Simulation summary

Compound & Symmetry & Functional & Result & expt. \\
\hline
WC-type TaC & - & PET-OMAD-S (machine-learned potential) & volume 11.3 Å3/atom & TaC (Fm-3m): volume 11.04 Å³/atom (diffraction) \\
WMoCa2O8 & No. 82 & PBEsol & E_f -2.66 eV per atom & - \\